DFT results

| crystal | space group | case | measured | theory | remark | result |
|---|---|---|---|---|---|---|
| PbBiSbB2O7 | R3 | - | - | RS-DDH | - | calculated lowest direct bandgap 4.237 eV |
| PdTa2O6 | P42/mnm | - | - | SevenNet-0 (machine-learned potential) | - | cell volume per atom 12.4 A^3/atom |
| NaCl-type YSe | - | -1.6% uniaxial strain along [001] | - | SOGGA | - | electronic density of states near the Fermi level (within about 0.2 eV) 0.470 states/eV per atom; mean carrier speed at the Fermi energy 8.716 10⁵ m/s; E_strain 4.066 meV per atom; axial stress under uniaxial loading (tensile positive) -3.758 GPa |
| Pb2Ti3O8 | C2/m | - | - | DFT-r2SCAN | - | a-axis length 12.34 Å; unit-cell parameter b 6.024 Å; lattice constant c 5.155 Å; density 6.317 g/cm³; mean nearest-neighbour (NN) spacing 2.003 Å; angle between the a and c axes of the conventional cell 109.7 degrees |
| Ca2Cd3Cu2 | C2/m | -1.6% biaxial strain in the (001) plane | - | DFT-r2SCAN | - | electronic density of states near the Fermi level (within about 0.2 eV) 0.417 states/eV per atom; E_strain 2.860 meV per atom; ⟨σ_∥⟩ (tension positive) -1.258 GPa |
| SrInAgSSe2 | Cmcm | - | - | DFT-r2SCAN | - | hole effective mass (harmonic mean over directions) 0.720 m_0 |
| TiCu2 | Cmmm | - | - | DFT-PBEsol | - | electronic density of states near the Fermi level (within about 0.2 eV) 0.885 states/eV per atom |
| BaHTeI | P6_3mc | - | - | DFT-r2SCAN | - | formation energy per atom -1.23 eV per atom |
| CdBeZn2S4 | I-42m | - | - | DFT-r2SCAN | - | cell volume per atom 19.4 A^3/atom |
| Mg6CdAl | P4/mmm | - | - | PET-OMAD-S (machine-learned potential) | - | cell volume per atom 20.9 A^3/atom |
| Ba3PtPd8 | R-3m | - | - | DFT-r2SCAN | - | elastic constant C33 153.9 GPa; elastic constant C44 34.60 GPa; ν (Hill average) 0.362; polycrystalline longitudinal sound velocity 3.739 km s⁻¹; transverse sound velocity v_t of the polycrystalline aggregate 1.739 km s⁻¹; Debye temperature from elastic constants 213.6 K |
| MnCo2Zn | Fm-3m | - | - | DFT-HSE06 | doubtful | bulk modulus K 75 GPa |
| Cu2GaAlS4 | Ama2 | - | - | DFT-r2SCAN | - | formation energy per atom -0.80 eV per atom |
| Mn2Fe3AlS8 | R-3m | - | - | DFT-PBEsol | - | formation energy per atom -0.60 eV per atom |
| GaB5N4P2 | P-6m2 | - | - | r2SCAN+rVV10 | doubtful | electron effective mass 0.40 m_0 |
| monoclinic double perovskite Sr2CrSbO6 | C2/m | spins up-up-down | Sr2CrSbO6 (P-1): ordered moment 2.368 μB (for Cr, 2 K, neutron powder diffraction) | PBEsol+U | - | largest local spin magnetic moment μ_spin 2.630 μB; magnetic energy difference ΔE vs. the FM-start calculation 2.751 meV per Cr atom |
| NbWMn2 | Fm-3m | - | - | MACE-MPA-0 (machine-learned potential) | - | formation energy per atom -0.06 eV per atom |
| NaBa2O6Br | Fm-3m | on the lattice of NaBa2O6I | - | DFT-PBEsol | - | mean nearest-neighbour (NN) spacing 2.095 Å; average distance from the Br site to its 6 nearest neighbors 1.816 Å |
| TaIr | Pm-3m | - | - | PET-OMat-S (machine-learned potential) | - | formation energy per atom -0.28 eV per atom |
| Fe5PdNi6 | Cmmm | - | - | EAM (force field) | - | cell volume per atom 11.6 A^3/atom |
| Ba3Nb2SnO9 | P-3m1 | +1% biaxial strain in the (10-10) plane | - | SevenNet-0 (machine-learned potential) | - | E_strain 1.976 meV per atom; ⟨σ_∥⟩ (tension positive) 2.101 GPa |
| Ti2TaNbNi2Si10 | I4/mmm | - | - | SevenNet-l3i5 (machine-learned potential) | - | elastic constant C44 9.80 GPa; ν (Hill average) 0.415; polycrystalline longitudinal sound velocity 5.725 km s⁻¹; transverse sound velocity v_t of the polycrystalline aggregate 2.182 km s⁻¹; Debye temperature from elastic constants 301.5 K |
| C10H10Cl6IN2P | C2/m | - | - | SOGGA | - | electron effective mass 1.14 m_0 |
| NaGaGeSe4 | I-4 | - | - | DFT-HSE06 | - | cell volume per atom 27.7 A^3/atom |
| InGa7Te2Se6 | P3m1 | at 2 GPa | - | r2SCAN+D3(BJ) | - | cell volume per atom 25.1 A^3/atom |
| Li2PdBr6 | R-3 | - | - | r2SCAN+D3(BJ) | without LO-TO splitting | ω_max(Γ) 285 cm⁻¹ |
| BaZnBiSb | I4/mmm | - | - | DFT-HSE06 | - | electronic density of states near the Fermi level (within about 0.2 eV) 0.131 states/eV per atom |
| MgWN2 | P63/mmc | - | - | MN12-L | - | hole effective mass (harmonic mean over directions) 0.382 m_0 |
| In3B2Sb3P2 | C2/m | - | - | DFT-PBEsol | doubtful | electronic density of states near the Fermi level (within about 0.2 eV) 0.444 states/eV per atom |
| C9H6CrO3 | P2_1/m | at 3 GPa | - | HSE06+D3 | - | electron effective mass 2.01 m_0 |
| MnRu3 | Pmmn | - | - | SevenNet-0 (machine-learned potential) | - | Voigt–Reuss–Hill shear modulus 35.47 GPa; modulus of elasticity (Hill average) 102.0 GPa; ν (Hill average) 0.439; polycrystalline longitudinal sound velocity 5.400 km s⁻¹; transverse sound velocity v_t of the polycrystalline aggregate 1.787 km s⁻¹; Debye temperature from elastic constants 255.0 K |
| GeO2 | P2_1 | - | GeO2 (rutile, P42/mnm): band gap 4.6 eV (single crystal, spectroscopic ellipsometry) | DFT (LDA) | - | calculated lowest direct bandgap 3.171 eV |